DFT results

At the r2SCAN50 level, Ba3Sc2Cu2O5S2 in I4/mmm (uniaxially strained by -2.25% along [001], zero transverse strain) shows a calculated electronic band gap of 5.88 eV. When unstrained Ba3Sc2Cu2O5S2 (I4/mmm) is measured, the band gap is 3.27 eV (powder, diffuse reflectance).

According to MS-B86bl, B2 cobalt monoaluminide has a calculated electronic band gap of 0.00 eV. Experimentally, CoAl (Pm-3m) has a band gap of 0 eV (metallic, no gap).

At the r²SCAN level, CuGa3Bi2Se2 in P-4m2 shows a calculated electronic band gap of 0.00 eV.

According to GW (G0W0@HSE06), AlGa3SnAs2Se in Cm has a calculated electronic band gap of 1.37 eV.

At the HSE level, ordered Mg0.5Hg0.5S in I41/amd (lattice parameters set to MgCdS2 values) shows a calculated electronic band gap of 0.00 eV.

At the LDA level, Zr4PdAu in I422 shows a calculated electronic band gap of 0.00 eV.

At the HSE level, MgBeGeSiAs4 in I-4 shows a calculated electronic band gap of 1.50 eV.

At the BEEF-vdW level, Y4AsS3 in I4/mmm (lattice parameters set to Y4SbS3 values) shows a calculated electronic band gap of 0.00 eV.

According to LDA, In3GaN2As2 in Amm2 has a calculated electronic band gap of 0.00 eV.

According to GGA-PBEsol, Sr2Mg2PdPtSi4 in C222 (+2.25% equibiaxial strain in (100)) has a calculated electronic band gap of 0.00 eV.

According to r²SCAN, Ba2Ag5LaSe5S in Cm (-1% biaxial strain in the (010) plane) has a calculated electronic band gap of 1.56 eV.

According to GGA-PBEsol, InAl4N2P3 in R3m (+2% equibiaxial strain in (10-10)) has a calculated electronic band gap of 0.00 eV.

According to HISS, Hf2Mo2CN2 in Imm2 (lattice parameters set to Hf2Nb2CN2 values) has a calculated electronic band gap of 0.00 eV.

According to optB88-vdW, BaInAl in I4/mmm has a calculated electronic band gap of 0.00 eV.

At the HSE level, Rb2Na2TiTe4 in C222 shows a calculated electronic band gap of 2.12 eV.

At the TASK level, Rb2LiSb in F-43m shows a calculated electronic band gap of 2.62 eV.

At the HSE12s+SOC level, NiBiIn4 in P4/mmm shows a calculated electronic band gap of 0.00 eV.

According to HISS, aluminium arsenide (biaxially strained by +1.5% in the (110) plane, cell otherwise fixed) has a calculated electronic band gap of 2.34 eV. Experiment gives unstrained AlAs (F-43m) a band gap of 2.16 eV (approximate).

According to GGA-PBEsol, WNbSiGe in Pmm2 has a calculated electronic band gap of 0.00 eV.

According to r²SCAN, BaCdBiBr in R-3m (on the lattice of BaSrBiBr) has a calculated electronic band gap of 0.15 eV.

According to GW (G0W0@r2SCAN), AgInTe2 in I-42d has a calculated electronic band gap of 0.90 eV. Experimentally, AgInTe2 (I-42d) has a band gap of 0.96 eV.

According to WC, TaAl5 in P4/mmm has a calculated electronic band gap of 0.00 eV.

At the HSE level, AlB2-type CrB2 in P6/mmm (+2.25% shear strain between [1-100] and [11-20]) shows a calculated electronic band gap of 0.00 eV. When unstrained CrB2 (P6/mmm) is measured, the band gap is 0 eV (a metal, no gap).

At the WC level, In6N5As in P31m shows a calculated electronic band gap of 0.00 eV.

At the r²SCAN level, VMn2Si in Fm-3m (at 7.5 GPa) shows a calculated electronic band gap of 0.00 eV.

At the B3LYP level, Na3Cu2AuC6 in C2/m shows a calculated electronic band gap of 2.67 eV.

At the HSE level, Cs2TiSe3 in Cmcm (+1% biaxial strain in the (010) plane) shows a calculated electronic band gap of 1.95 eV.

According to r²SCAN, MgCdHgTe3 in Cm has a calculated electronic band gap of 1.13 eV.

At the r2SCAN+rVV10 level, ZrSn3S8 in R-3m shows a calculated electronic band gap of 0.97 eV.

At the HSE level, BSi2As in I-42d (+1.5% equibiaxial strain in (001)) shows a calculated electronic band gap of 0.63 eV.

At the r2SCAN+SOC level, NaAg2AlCl6 in R3 shows a calculated electronic band gap of 3.35 eV.

According to HSE, GaAl4PN4 in P1 has a calculated electronic band gap of 3.15 eV.